First-principles data

Na2AuCoO4 (Pm), +2% biaxial strain in the (100) plane
functional: MS1
net moment: 0.00 μB per atom

OsSrF6 (R-3, no. 148), on the lattice of BaOsF6
functional: HISS
net moment: 0.25 μB per atom

Co7GeSi6 (P4/mmm, no. 123)
functional: DFT (PBEsol)
net moment: 0.24 μB per atom

VW2Se6 (C2/m, no. 12)
functional: TASK
net moment: 0.12 μB per atom

CoMoSi (F-43m, no. 216)
functional: revTPSS
net moment: 0.25 μB per atom

WCuPb2O6 (C2/m, no. 12)
functional: TASK
net moment: 0.10 μB per atom

L21 Co2FeGe
functional: DFT (PBEsol)
net moment: 1.38 μB per atom
experiment: saturation moment per atom = 1.385 μB (full-Heusler)

VHf2S2Se4 (P-3m1, no. 164), +1.6% uniaxial strain along [0001], other dimensions held
functional: v2-sregTM
net moment: 0.12 μB per atom

Al2MgCo4Mn (Pmmm, no. 47)
functional: r2SCAN meta-GGA
remark: doubtful
net moment: 0.51 μB per atom

TaFePb2O6 (Pmm2, no. 25)
functional: r²SCAN+SOC
remark: not the ground state
net moment: 0.50 μB per atom

ZrMnY2S6 (R3, no. 146)
functional: HSE06 hybrid DFT
net moment: 0.50 μB per atom

FeHf3 (P4/mmm, no. 123)
functional: r2SCAN meta-GGA
net moment: 0.15 μB per atom

La2Fe4AsPN2 (Amm2), spins ferromagnetic
functional: HSE06 hybrid DFT
remark: doubtful: it relaxed to a cell whose proportions differ from the given one's by over 8%
net moment: 1.39 μB per atom

pyrochlore V2Lu2O7 (Fd-3m, no. 227), spins ferromagnetic
functional: r2SCAN meta-GGA
net moment: 0.18 μB per atom
experiment: V2Lu2O7 (pyrochlore, Fd-3m): saturation moment per atom = 0.169 μB (4.2 K)

Sn5GaMn6Zr (P-6m2, no. 187), on the lattice of ZrMn6GaPb5
functional: HSE06 hybrid DFT
net moment: 1.82 μB per atom

Co6VGe (P4/mmm, no. 123)
functional: r2SCAN meta-GGA
remark: doubtful
net moment: 0.78 μB per atom